How well do first-principles methods describe SrRh2Ge2 (I4/mmm)?

Lattice constant c: calculated: r²SCAN 10.87 Å; GGA-PBE 10.9 Å | lab: 10.724 Å (powder XRD)
Lattice constant a: calculated: r²SCAN 4.191 Å; GGA-PBE 4.234 Å | lab: 4.193 Å (ThCr2Si2 type, X-ray powder diffraction)